Simulation summary

[r2SCAN] Si: silicon with 1 B and 1 C added, in charge state +1, structure 4c7b35: net change in energy since the start = -0.47 eV
[r2SCAN] Mo9Ge (R-3m, no. 166): ρ_calc = 10.05 g/cc, cohesive energy = 5.45 eV per atom, D(E_F) = 0.529 per eV per atom
[r2SCAN+rVV10] SrAlH5 (Ama2): net spin moment = 0.00 μ_B/atom
[VASP (PBEsol with hybrid band edges)] BP grown at 1100 °C (anion share 0.5) with Be at a doping level of 10^19.6 cm⁻³ (remark: in holes, at the solubility limit): log10 of the doping limit in cm⁻³ = 18.64
[PBE] tetragonal Mo2B: ρ_calc = 9.17 g/cc, ΔE vs. competing phases = 20 meV atom⁻¹, cohesive energy = 6.61 eV per atom, D(E_F) = 0.73 per eV per atom [experiment: density 9.31 g/cm³ (X-ray density)]
[r2SCAN] ScMn4Al8 (I4/mmm): net spin moment = 0.00 μ_B/atom
[r2SCAN] KCu3S2 (P-3m1, no. 164): ρ_calc = 3.49 g/cc, ΔE vs. competing phases = -14 meV atom⁻¹, cohesive energy = 3.67 eV per atom [experiment: KCu3S2 (CsAg3S2 type, C2/m): density 4.46 g/cm³ (X-ray density, X-ray diffraction)]
[r2SCAN+rVV10] Cs3Sc2I2Cl7 (C2/c, no. 15): ρ_calc = 3.60 g/cc, ΔE vs. competing phases = 30 meV atom⁻¹, cohesive energy = 3.93 eV per atom
[our DFT code (PBEsol)] SiC: 4H-SiC with 1 B, 2 C and 1 N added, and 1 Si removed, in charge state +1, structure 9a53dc: net change in energy since the start = 0.71 eV
[r2SCAN] Lu3InC (Pm-3m, no. 221): net spin moment = 0.00 μ_B/atom
[r2SCAN+rVV10] LaScSb (P4/nmm): volume = 28.4 Å3/atom
[PBE] ThNi2 (P4/nmm, no. 129): volume = 18.0 Å3/atom [experiment: ThNi2 (P6/mmm): volume 17.50 Å³/atom (diffraction)]